First-principles data

rock salt OV; DFT (PBE); formation energy from the elements -1.67 eV/atom [expt.: formation enthalpy -431.8 kJ/mol (face-centred cubic, 298 K)]
kagome Fe3Sn2; vdW-DF-cx; longitudinal sound speed c_l 4.84 km s⁻¹; transverse sound velocity v_t 2.72 km s⁻¹; Debye temp. 360 K
Ba2BiInS5 in Cmc21; BLYP; theoretical E_gap 1.40 eV [expt.: band gap 1.55 eV]
Ca3Ga3TaSi2O14 in P321; vdW-DF3-opt2; shear modulus (isotropic average) 37.5 GPa; aggregate Young's modulus 101 GPa; orientation-averaged Poisson's ratio 0.345; c11 153 GPa; c12 75.9 GPa; c13 78.1 GPa [expt.: C11 156.4 GPa (296 K, at constant electric field), C12 83.15 GPa (4.2 K, ultrasonic pulse-echo), C13 85.5 GPa (impedance and pulse-echo)]
Co2O5Sr2 in Ima2; r2SCANh; formation energy from the elements -2.18 eV/atom
orthorhombic CoHoO3; revTPSS; average volume per atom 10.1 Å^3/atom [expt.: volume 10.27 Å³/atom (diffraction)]
full-Heusler MnRh2Sn; revPBE+D3 (remark: in its own antiferromagnetic order); net magnetic moment μ 0.00 μB/atom [expt.: saturation moment per atom 0.775 μB (Heusler, 5 K)]
GdPt in Pnma; BLYP; a 7.411 Å; unit-cell parameter b 4.537 Å; unit-cell parameter c 5.763 Å [expt.: a = 7.088, b = 4.499, c = 5.591 Å (polycrystal, diffraction, on the paper's own axes)]
L21 AlCu2Mn; DFT (r2SCAN); a 5.907 Å [expt.: a = 5.912 Å (cubic)]
lime (CaO); RPBE; TO phonon frequency at Γ 235 cm-1 [expt.: zone-centre TO phonon 295 cm⁻¹]
diamond cubic Si in Fd-3m; r2SCAN+rVV10; a 5.436 Å [expt.: a = 5.43 Å (diamond, 300 K)]
rutile MgF2 in P42/mnm; B3LYP; highest zone-center phonon frequency with LO-TO splitting 609 cm-1
full-Heusler MnNi2Sn; DFT (r2SCAN); a 6.019 Å [expt.: a = 6.05 Å (L2_1 Heusler)]
CoLi3MnNiO6 in C2; PBE0; m_spin(Ni) 1.68 Bohr magnetons; m_spin(Mn) 2.64 Bohr magnetons
NaCl-type BaO; rev-vdW-DF2; c33 133 GPa; c44 34.3 GPa; c66 34.3 GPa [expt.: C44 34.4 GPa (rocksalt)]
cubic Laves phase Co2Ta; HSE06+D3; average volume per atom 13.0 Å^3/atom [expt.: volume 12.59 Å³/atom (diffraction)]
AlGeNa in P4/nmm; DFT (r2SCAN); a 4.144 Å; unit-cell parameter c 7.357 Å [expt.: a = 4.164, c = 7.427 Å (diffraction)]
scheelite O4SrW; r2SCAN0; average volume per atom 14.5 Å^3/atom
MnWO4 in P2/c; AM05 (remark: without LO-TO splitting); highest phonon wavenumber at q = 0 (without LO–TO splitting) 790 cm-1 [expt.: highest zone-centre phonon 885 cm⁻¹ (Raman scattering)]
rutile O2Sn; hybrid DFT (HSE06) (remark: of the electrons alone, at long wavelengths); optical index n 1.97; birefringence Δn 0.0927 [expt.: refractive index 1.997 (tetragonal, 293 K), size of the birefringence 0.097 (cassiterite (rutile), at 589 nm)]
xenotime O4PTm; PBE0 (remark: the highest of several in any direction); Γ-point LO phonon wavenumber 1211 cm-1
m-LaO4V, on the r2SCAN structure; CAM-B3LYP; theoretical minimum vertical gap between the valence and conduction bands 8.49 eV
post-perovskite CaIrO3; vdW-DF2; compression modulus 146 GPa [expt.: bulk modulus 181 GPa (single crystal, single-crystal compression to 8 GPa)]
B6Y in Pm-3m; RPBE; compression modulus 166 GPa [expt.: bulk modulus 165.9 GPa (cubic CaB6-type, 300 K, synchrotron X-ray diffraction in diamond anvil cell)]
F5Mo in C2/m; revPBE+D3 (remark: D3 may have made this false); formation energy from the elements -2.34 eV/atom [expt.: formation enthalpy -1387.4 kJ/mol (monoclinic, 298 K)]
cubic NiSe2; r2SCAN+rVV10 (remark: in its own antiferromagnetic order); net magnetic moment μ 0.00 μB/atom
KInS2 in C2/c; PBE0; average volume per atom 28.6 Å^3/atom [expt.: volume 27.91 Å³/atom (diffraction)]
Br3Mo in Pmmn; vdW-DF2; m_spin(Mo) 1.76 Bohr magnetons
AlGeNd in I4_1md; vdW-DF-cx; a 4.219 Å; unit-cell parameter c 14.680 Å [expt.: a = 4.231, c = 14.636 Å (tetragonal LaPtSi type, 173 K, single crystal x-ray diffraction)]
ScSI in Pmmn; vdW-DF-cx; a 3.867 Å; unit-cell parameter b 5.060 Å; unit-cell parameter c 8.837 Å
BaFe2Se3 in Pnma; r2SCAN+D4; m_spin(Fe) 3.19 Bohr magnetons [expt.: ordered moment 2.8 μB (orthorhombic Pnma, powder, for Fe, neutron scattering)]
rock-salt LaS in Fm-3m; DFT (PBEsol) (remark: without LO-TO splitting); highest phonon wavenumber at q = 0 (without LO–TO splitting) 268 cm-1